{"formula": "Fr2AgAuCl6", "sg": "I4/mmm", "xc": "PET-MAD-S 1.6 (machine-learned potential)", "Voigt–Reuss–Hill shear modulus [GPa]": 16.14, "Hill-averaged Young's modulus [GPa]": 40.94, "single-crystal elastic constant C11 [GPa]": 54.69, "single-crystal elastic constant C12 [GPa]": 25.61, "single-crystal elastic constant C13 [GPa]": 12.58, "single-crystal elastic constant C33 [GPa]": 55.31}
{"formula": "Ba2TiSnO6", "sg": "Fm-3m", "xc": "AM05", "Voigt–Reuss–Hill shear modulus [GPa]": 101.4, "Hill-averaged Young's modulus [GPa]": 251.1, "ν (Hill average)": 0.239, "isotropic aggregate V_P [km/s]": 6.638, "S-wave velocity of the polycrystalline material [km/s]": 3.889, "Debye temperature from elastic constants [K]": 541.7}
{"formula": "Be2Ge2PAs3", "sg": "C2", "xc": "MACE-MPA-0+D3(BJ) (machine-learned potential)", "Voigt–Reuss–Hill shear modulus [GPa]": 44.30, "Hill-averaged Young's modulus [GPa]": 114.3, "ν (Hill average)": 0.290, "isotropic aggregate V_P [km/s]": 5.702, "S-wave velocity of the polycrystalline material [km/s]": 3.102, "Debye temperature from elastic constants [K]": 386.8}
{"formula": "CoPt2Ni", "sg": "Pmm2", "xc": "EAM (force field)", "Voigt–Reuss–Hill shear modulus [GPa]": 55.85, "Hill-averaged Young's modulus [GPa]": 154.4, "ν (Hill average)": 0.382, "isotropic aggregate V_P [km/s]": 4.220, "S-wave velocity of the polycrystalline material [km/s]": 1.842, "Debye temperature from elastic constants [K]": 264.7}
{"formula": "NaAgTe2O7", "sg": "Imma", "xc": "SevenNet-0 (machine-learned potential)", "Voigt–Reuss–Hill shear modulus [GPa]": 53.32, "Hill-averaged Young's modulus [GPa]": 134.7, "highest phonon frequency at q = 0 for the cell used in the calculation [cm-1]": 706.1, "ΔE_mix vs. Imma Ag2Te2O7 and Imma Na2Te2O7 [meV atom⁻¹]": -10.11, "ν (Hill average)": 0.263, "isotropic aggregate V_P [km/s]": 5.399}
{"formula": "Ba3Sc2ZrO9", "sg": "P-3m1", "xc": "MACE-MPA-0 (machine-learned potential)", "Voigt–Reuss–Hill shear modulus [GPa]": 54.24, "Hill-averaged Young's modulus [GPa]": 141.7, "single-crystal elastic constant C11 [GPa]": 191.1, "single-crystal elastic constant C12 [GPa]": 82.77, "single-crystal elastic constant C13 [GPa]": 92.87, "single-crystal elastic constant C33 [GPa]": 179.4}
{"formula": "CoPt3Ni4", "sg": "P4/mmm", "xc": "SevenNet-l3i5 (machine-learned potential)", "Voigt–Reuss–Hill shear modulus [GPa]": 75.22, "Hill-averaged Young's modulus [GPa]": 202.3, "single-crystal elastic constant C11 [GPa]": 351.7, "single-crystal elastic constant C12 [GPa]": 146.8, "single-crystal elastic constant C13 [GPa]": 192.2, "single-crystal elastic constant C33 [GPa]": 226.9}
{"formula": "GaS", "sg": "C2/m", "xc": "MACE-MPA-0+D3(BJ) (machine-learned potential)", "Voigt–Reuss–Hill shear modulus [GPa]": 25.02, "Hill-averaged Young's modulus [GPa]": 61.35, "ν (Hill average)": 0.226}
{"formula": "Ti4PdZn", "sg": "P4/mmm", "xc": "PET-OMat-S (machine-learned potential)", "Voigt–Reuss–Hill shear modulus [GPa]": 38.90, "Hill-averaged Young's modulus [GPa]": 105.0, "single-crystal elastic constant C11 [GPa]": 171.3, "single-crystal elastic constant C12 [GPa]": 70.48, "single-crystal elastic constant C13 [GPa]": 112.1, "single-crystal elastic constant C33 [GPa]": 120.5}
{"formula": "BeZn2Te3", "sg": "P3m1", "xc": "PET-OMAD-S+D3(BJ) (machine-learned potential)", "Voigt–Reuss–Hill shear modulus [GPa]": 27.28, "Hill-averaged Young's modulus [GPa]": 70.60, "ν (Hill average)": 0.294, "isotropic aggregate V_P [km/s]": 4.028, "S-wave velocity of the polycrystalline material [km/s]": 2.176, "Debye temperature from elastic constants [K]": 246.9}
{"formula": "rutile HfO2", "experiment": "HfO2 (P21/c): shear modulus = 109.2 GPa (powder, sonic resonance at room temperature); HfO2 (monoclinic, P21/c): Young's modulus = 240 GPa (298 K)", "xc": "PBE0", "Voigt–Reuss–Hill shear modulus [GPa]": 109.9, "Hill-averaged Young's modulus [GPa]": 283.8, "single-crystal elastic constant C11 [GPa]": 284.8, "single-crystal elastic constant C12 [GPa]": 197.6, "single-crystal elastic constant C13 [GPa]": 153.6, "single-crystal elastic constant C33 [GPa]": 494.1}
{"formula": "Cs2AgCoI5Cl", "sg": "Cm", "xc": "SevenNet-l3i5+D3(BJ) (machine-learned potential)", "Voigt–Reuss–Hill shear modulus [GPa]": 4.74, "Hill-averaged Young's modulus [GPa]": 12.72, "highest phonon frequency at q = 0 for the cell used in the calculation [cm-1]": 197.1, "ΔE_mix vs. P-3m1 Cs2AgCoCl6 and P-3m1 Cs2AgCoI6 [meV atom⁻¹]": 8.370, "ν (Hill average)": 0.342, "isotropic aggregate V_P [km/s]": 1.982}
{"formula": "BaSr2TaN3", "sg": "Amm2", "xc": "PET-MAD-S 1.6+D3(BJ) (machine-learned potential)", "Voigt–Reuss–Hill shear modulus [GPa]": 33.77, "Hill-averaged Young's modulus [GPa]": 87.59, "highest phonon frequency at q = 0 for the cell used in the calculation [cm-1]": 759.2, "ΔE_mix vs. Cmcm Sr3TaN3 and Cmcm Ba3TaN3 [meV atom⁻¹]": 26.55, "ν (Hill average)": 0.297, "isotropic aggregate V_P [km/s]": 4.356}
{"formula": "Hf6Co4Cu5Au", "sg": "Amm2", "xc": "PET-OMat-S (machine-learned potential)", "Voigt–Reuss–Hill shear modulus [GPa]": 50.85, "Hill-averaged Young's modulus [GPa]": 136.0, "highest phonon frequency at q = 0 for the cell used in the calculation [cm-1]": 218.6, "ΔE_mix vs. P-62m Hf3Co2Au3 and P-62m Hf3Co2Cu3 [meV atom⁻¹]": -2.654, "ν (Hill average)": 0.338, "isotropic aggregate V_P [km/s]": 4.155}
{"formula": "Sc2SbS", "sg": "R3m", "xc": "PET-OMAD-S (machine-learned potential)", "Voigt–Reuss–Hill shear modulus [GPa]": 40.77, "Hill-averaged Young's modulus [GPa]": 105.1, "single-crystal elastic constant C11 [GPa]": 117.4, "single-crystal elastic constant C12 [GPa]": 45.19, "single-crystal elastic constant C13 [GPa]": 76.83, "single-crystal elastic constant C33 [GPa]": 136.4}
{"formula": "Ir4Sn3Pb", "sg": "Imm2", "xc": "MACE-MPA-0 (machine-learned potential)", "Voigt–Reuss–Hill shear modulus [GPa]": 53.29, "Hill-averaged Young's modulus [GPa]": 143.6, "highest phonon frequency at q = 0 for the cell used in the calculation [cm-1]": 166.6, "ΔE_mix vs. P63/mmc IrSn and P63/mmc IrPb [meV atom⁻¹]": 1.366, "ν (Hill average)": 0.347, "isotropic aggregate V_P [km/s]": 4.096}